Computed values

Within r²SCAN, Ba1 Ge2 Mg2 (#129) is found to have an atomic volume of 24.8 Å^3/atom. When Ba1 Ge2 Mg2 (I4/mmm) is measured, the volume is 24.71 Å³/atom (diffraction). Ca2 Mg1 Ni2 (#71) was studied in r²SCAN, where its absorption cross section per particle volume (C_abs/V) for a small sphere immersed in water, 400 to 700 nm equals 19 μm²/μm³ and its absorption cross section per particle volume (C_abs/V) for a small sphere immersed in water, 700 to 1350 nm equals 6.6 μm²/μm³.